First-principles data

Calculations on monoclinic NaPb2OsO6 [P21/c, no. 14] with DFT-r2SCAN yield a sizes of spin moments (with spin-orbit coupling, Os) of 0.46 μB and a net spin moment (with spin-orbit coupling) of 0.92 μB per formula unit.

With DFT-r2SCAN, we obtain for CuCrZrS4 [Imma] an electron density of states mass of 0.29 m_e, an effective density of conduction states at 300 K of 3.9e+18 per cm³, a distance to the next conduction band of its spin of 0.18 eV, a hole mass of 0.81 m_e, a hole density of states mass of 1.3 m_e and an effective density of valence states at 300 K of 3.5e+19 per cm³.

With DFT-HSE06, we obtain for orthorhombic BaCo(SeO3)2 [Pnma, no. 62] a calculated least direct gap of 4.44 eV.

Calculations on triclinic K2Mn(SeO4)2·2H2O [P-1, no. 2] with r2SCAN+U yield a bulk over shear modulus of 1.99, a longitudinal sound speed of 4.17 km/s, a transverse sound speed of 2.29 km/s, a mean sound speed of 2.55 km/s, a Debye temperature of 324 K and a minimum lattice thermal conductivity of 0.89 W/(m K).

Calculations on tetragonal Rb2SrU2O7 [I4/mmm, no. 139] with r2SCAN+U yield a net magnetic moment of 0.00 μB/atom.

Calculations on Hf3Ni20B6 [Fm-3m] with DFT-r2SCAN yield a unscreened plasma energy of free electrons of 2.64 eV, a plasmonic quality −ε1/ε2 at 633 nm of 0.13, a sunlight absorbed by an opaque piece of 43 %, a daylight through a 10 nm film of 22 % and a mean interband ε2 from 800 to 2500 nm of 40.

Calculations on orthorhombic BaFe2Se3 [Pmc21, no. 26] with r2SCAN+rVV10 yield a volume of 24.7 Å³/atom. In the lab, BaFe2Se3 (Pnma) shows a volume of 25.21 Å³/atom (300 K, diffraction).

Calculations on V2CrMn3 [P4/mmm] with DFT-r2SCAN yield a wavelength (dip in reflectance) of 510 nm and a reflectance (dip in reflectance) of 43 %.

With DFT-r2SCAN, we obtain for Sr2LuRhO6 [P21/c] an electrons per atom (filled shells, O 2p) of 5.0 and a band centre from the Fermi level (filled shells, O 2p) of -2.90 eV.

With r2SCAN+rVV10, we obtain for monoclinic La3FeBr3 [P21/m, no. 11] an energy above hull of 63 meV/atom, a cohesive energy of 4.46 eV/atom and a density of 5.36 g/cm³.

Calculations on orthorhombic TiNb3Mo4 [Pmmm, no. 47] with DFT-r2SCAN yield an elastic constant (C44) of 94.0 GPa, an elastic constant (C55) of 43.0 GPa and an elastic constant (C66) of 32.5 GPa.

Calculations on triclinic CsK2B4PO10 [P-1, no. 2] with DFT-HSE06 yield a calculated band gap of 6.68 eV.

Calculations on Tl2Cu3(SeO3)6 [P-1] with r2SCAN+U yield an energy above hull of 0.0 meV/atom, a density of 5.39 g/cm³ and a formation energy with spin-orbit coupling of -0.893 eV/atom.

With r2SCAN+rVV10, we obtain for orthorhombic MgIn4Bi2 [Cmmm, no. 65] a volume of 28.0 Å³/atom.

Calculations on orthorhombic Nb12VSn3 [Pmmm, no. 47] with DFT-r2SCAN yield a sizes of spin moments (with spin-orbit coupling, V) of 0.87 μB and a net spin moment (with spin-orbit coupling) of 0.09 μB per formula unit.

Calculations on cubic WNi4Pt [F-43m, no. 216] with DFT-r2SCAN yield a colour CIELAB (L*) of 86, a colour CIELAB (a*) of -4, a colour CIELAB (b*) of 6 and a colour CIELAB (C*) of 7.

Calculations on rhombohedral CeMn2GaO6 [R3, no. 146] with DFT-HSE06 yield a calculated least direct gap of 0.98 eV.

Calculations on monoclinic SnSbBS4 [P21, no. 4] with r2SCAN+rVV10 yield a field gradient Vzz (B) of 2.45 ×10²¹ V/m², a field gradient's asymmetry (B) of 0.03, a quadrupole coupling size (B) of 2.40 MHz and a highest NQR line (B) of 1.20 MHz.

Calculations on triclinic C8H14N2O7 [P-1, no. 2] with r2SCAN+rVV10 yield an electrons per atom (filled shells, N 2p) of 3.6 and a band centre from the valence band top (filled shells, N 2p) of -6.18 eV.

Calculations on triclinic Fe7Nb(PO4)12 [P1, no. 1] with r2SCAN+U yield a magnetisation of 0.044 T and a spin polarisation at Fermi level of 42 %.

Calculations on monoclinic NdPm2SmN4 [P2/m, no. 10] with r2SCAN shifted to the HSE06 gap (remark: 4f levels left out) yield a calculated onset above band gap of 0.06 eV, an onset of direct absorption at 10 per μm of 0.79 eV, a direct absorption at 589 nm of 24 per μm and an efficiency of an ideal solar cell 0.5 μm thick by direct absorption of 19.1 %.

With r2SCAN+rVV10, we obtain for monoclinic BaP3 [P21/c, no. 14] a mean Bader basin volume (Ba) of 26.8 Å³ and a mean Bader basin volume (P) of 24.3 Å³.

With DFT-r2SCAN, we obtain for trigonal CaCu8Zn3 [P3m1, no. 156] a field gradient Vzz (Ca) of -1.32 ×10²¹ V/m², a field gradient's asymmetry (Ca) of 0.00, a quadrupole coupling size (Ca) of 1.30 MHz and a highest NQR line (Ca) of 0.278 MHz.

With r2SCAN+rVV10, we obtain for C12H36I4O6S6Zn [R-3] an electrons per atom (filled shells, Zn 3d) of 10, a band centre from the valence band top (filled shells, Zn 3d) of -4.55 eV, an electrons per atom (filled shells, H 1s) of 0.6, a band centre from the valence band top (filled shells, H 1s) of -5.73 eV, an electrons per atom (filled shells, C 2p) of 3.4 and a band centre from the valence band top (filled shells, C 2p) of -5.60 eV.

Calculations on full-Heusler Co2HfSn with DFT-r2SCAN yield an interband ε2 (3 eV) of 18 and an interband ε2 (5 eV) of 13.

Calculations on MgCd2S3 [Cmc21] with DFT-r2SCAN yield a hole mass (along b) of 1.5 m_e, a hole mass (along a) of 1.6 m_e and a hole mass (along c) of 1.7 m_e.

With DFT-r2SCAN, we obtain for rhombohedral LaCe3Ac4N8 [R-3m, no. 166] a magnetisation of 0.072 T and a spin polarisation at Fermi level of 73 %.

Calculations on triclinic C6H9BrN2O6P2 [P-1, no. 2] with r2SCAN+rVV10 shifted to the HSE06 gap yield an onset of direct absorption at 1 per μm of 3.75 eV, a calculated onset above band gap of 0.04 eV, an onset of direct absorption at 10 per μm of 3.79 eV, a direct absorption at 589 nm of 0.00 per μm and an efficiency of an ideal solar cell 0.5 μm thick by direct absorption of 0.4 %.

Calculations on hexagonal Ti5Ga [P-62m, no. 189] with DFT-r2SCAN yield a formation energy of -0.18 eV/atom.

With DFT-r2SCAN, we obtain for monoclinic Ba3Ag2Al4 [C2/m, no. 12] a unscreened plasma energy of free electrons of 2.48 eV, a least unscreened plasma energy over polarisations of 1.78 eV, a lowest plasmon of 9.34 eV, a sunlight absorbed by an opaque piece of 49 %, a daylight through a 10 nm film of 32 % and a width of hyperbolic range of 0.00 eV.

Calculations on SnSbP [Cm] with r2SCAN+rVV10 yield a resistivity times mean free path along worst axis of 64.6 ×10⁻¹⁶ Ω m².

Calculations on monoclinic Rb2MgZr2Te6 [C2/m, no. 12] with r2SCAN+rVV10 yield a formation energy of -1.13 eV/atom.